Calculated properties

Q: What does evGW@r2SCAN give for ordered Mg₀.₅Hg₀.₂₅Zn₀.₂₅Te (space group Cm, No. 8)?
A: The calculated smallest direct gap is 2.259 eV.

Task: estimate the r2SCAN meta-GGA result for KCO₂H (space group Cmcm, No. 63) (+2% biaxial strain parallel to (100)).
Answer: strong-absorption edge at α = 10 × 10⁴ cm⁻¹ 5.981 eV, reflectance at 589 nm 4.645 %, n(589 nm) 1.550, extinction coefficient k at 589 nm 0.000, n(193 nm) 1.974 and extinction coefficient k at 193 nm 0.637

Task: estimate the DFT (PBEsol) result for SnNiTi (space group F4̄3m, No. 216) (keeping the ZrNiSn lattice).
Answer: largest on-site spin moment 0.000 μB, Poisson's ratio (Hill) 0.223, longitudinal wave speed c_L in a polycrystal 4.909 km s⁻¹, polycrystalline shear wave velocity 2.930 km s⁻¹ and Debye temperature (elastic) 364.1 K
As measured, unstrained SnNiTi (F-43m) has a Debye temperature of 417 K (calorimetric, low-temperature specific heat). As measured, unstrained SnNiTi (half-Heusler, F-43m) has a Poisson's ratio of 0.271 (polycrystal, hot-pressed).

Task: estimate the rev-vdW-DF2 result for Si2C3 (space group R3m) (at 2 GPa).
Answer: volume 9.7 Å3/atom

Task: estimate the rev-vdW-DF2 result for 4Hb-TaS2 (space group P63/mmc).
Answer: average DOS within approximately ±0.4 eV of the Fermi level 0.522 states/eV per atom

Q: What does r2SCAN+D3(BJ) give for C₆Br₄O₆Ru₂ (space group C2/m, No. 12) (under +1.2% shear between [100] and [010])?
A: The calculated smallest direct gap is 2.621 eV.

Q: What does DFT (PBEsol) give for In₂Pd₄LuMg (space group R3̄m, No. 166) (uniaxially strained by -0.75% along [0001])?
A: The average DOS within approximately ±0.2 eV of the Fermi level is 0.366 states/eV per atom, the ΔE vs. the undeformed cell is 0.460 meV per atom and the uniaxial stress σ (positive in tension) is -1.348 GPa.

Task: estimate the r2SCAN meta-GGA result for Zr3Co2Cu (space group P4/mmm) (+0.5% biaxial strain in the (001) plane).
Answer: volume 16.4 Å3/atom

Q: What does SevenNet-l3i5 (machine-learned potential) give for Bi2Si3O9 (space group P63/m) (+1.5% biaxial strain in the (10-10) plane)?
A: The ΔE vs. the undeformed cell is 2.060 meV per atom and the ⟨σ_∥⟩ (tension positive) is 1.472 GPa.

Task: estimate the r2SCAN meta-GGA result for SnCuAg₂ (space group Fm3̄m, No. 225).
Answer: density 9.452 g/cm³, mean nearest-neighbor separation 2.832 Å, length of lattice vector a 6.540 Å and Ag-site bond length averaged over the 8 nearest neighbours 2.832 Å

Q: What does PBE0 give for Zn₂Sb₂O₇ (space group C2/m, No. 12)?
A: The calculated smallest direct gap is 4.307 eV.

Q: What does DFT (PBEsol) give for RbGaHf2O6 (space group P4/mmm) (+3% biaxial strain in the (110) plane)?
A: The volume is 15.0 Å3/atom.

Task: estimate the DFT (PBEsol) result for InGa₆As₅Bi₂ (space group Imm2, No. 44).
Answer: average DOS within approximately ±0.4 eV of the Fermi level 0.104 states/eV per atom

Task: estimate the r2SCAN+rVV10 result for In₈NiSc₂ (space group P4/mmm, No. 123).
Answer: volume 21.4 Å3/atom

Task: estimate the GLLB-SC result for SiTe (space group Cmc2₁, No. 36) (uniaxially strained by +0.75% along [001]).
Answer: electron effective mass 0.24 m_0

Task: estimate the rev-vdW-DF2 result for Hf2NbS5Te (space group Cm) (-1% uniaxial strain along [100]).
Answer: average DOS within approximately ±0.2 eV of the Fermi level 0.393 states/eV per atom, ΔE vs. the undeformed cell 0.893 meV per atom and uniaxial stress σ (positive in tension) -1.223 GPa

Task: estimate the rVV10 result for C₁₄H₈O₂ (space group P2₁/c, No. 14) (external pressure of 0.5 GPa).
Answer: calculated smallest direct gap 1.894 eV

Task: estimate the HSE06 hybrid DFT result for Al₂Fe₉Ge (space group P3̄m1, No. 164).
Answer: average DOS within approximately ±0.4 eV of the Fermi level 0.447 states/eV per atom, near-E_F spin polarization -43.29 % and largest on-site spin moment 2.993 μB

Q: What does r2SCANh give for langasite-type SnGa₅La₃O₁₄ (-3% biaxial strain parallel to (0001))?
A: The calculated smallest direct gap is 5.148 eV.
Measurements on unstrained SnGa5La3O14 (P321) find a band gap of 4.6 eV (UV-vis absorption edge).

Q: What does optB88-vdW give for bcc Ta?
A: The average DOS within approximately ±0.2 eV of the Fermi level is 1.384 states/eV per atom and the mean carrier speed at the Fermi energy is 5.877 10⁵ m/s.

Task: estimate the MACE-MPA-0 (machine-learned potential) result for Al₂CdC (space group P6₃/mmc, No. 194) (keeping the GaAl₂C lattice).
Answer: bulk elastic modulus 134 GPa

Q: What does HSE06 hybrid DFT give for CaSiF₆ (space group R3̄, No. 148) (remark: doubtful: it relaxed to a cell whose proportions differ from the given one's by over 8%)?
A: The enthalpy of formation is -3.67 eV/atom.
Measurements on CaSiF6 (tetragonal) find a formation enthalpy of -2824 kJ/mol (298.15 K).

Task: estimate the r2SCAN meta-GGA result for Bi₂Te₃O₁₀ (space group C2/c, No. 15).
Answer: density 6.532 g/cm³, mean nearest-neighbor separation 1.908 Å, length of lattice vector a 16.27 Å, cell parameter along the b axis 7.827 Å, unit-cell parameter c 8.208 Å and lattice angle β of the conventional cell 110.8 deg

Q: What does r2SCAN meta-GGA give for ordered HgS₀.₅Se₀.₅ (space group I4₁/amd, No. 141)?
A: The average DOS within approximately ±0.2 eV of the Fermi level is 0.466 states/eV per atom.

Task: estimate the MACE-MPA-0+D3(BJ) (machine-learned potential) result for SiS₂ (space group P4₂/nmc, No. 137).
Answer: volume 20.4 Å3/atom
Experiment gives SiS2 (I-42d) a volume of 21.34 Å³/atom (diffraction).

Q: What does DFT-LDA give for AlZnHf₂ (space group P4/mmm, No. 123)?
A: The volume is 17.2 Å3/atom.

Q: What does PET-OMAD-S (machine-learned potential) give for rutile RuO₂ (-0.5% biaxial strain parallel to (110))?
A: The volume is 10.2 Å3/atom.
Experimentally, unstrained RuO2 (P42/mnm) has a volume of 10.45 Å³/atom (diffraction).

Q: What does mBEEF give for CuTeAsSe (space group R3m, No. 160)?
A: The volume is 25.7 Å3/atom.

Task: estimate the SevenNet-l3i5+D3(BJ) (machine-learned potential) result for InSiTe₃ (space group P3̄1m, No. 162).
Answer: volume 30.7 Å3/atom

Task: estimate the r2SCAN meta-GGA result for U₂KTe₆ (space group Immm, No. 71) (uniaxially strained by +0.75% along [001]).
Answer: volume 35.2 Å3/atom

Task: estimate the HSE12s result for Lu4Sc2IrO12 (space group P1).
Answer: calculated energy gap 2.29 eV

Task: estimate the HSE12s result for ordered Mg₀.₂₅Cd₀.₂₅Zn₀.₂₅Hg₀.₂₅Te (space group Pmm2, No. 25) (uniaxially strained by -1% along [010]).
Answer: calculated smallest direct gap 1.496 eV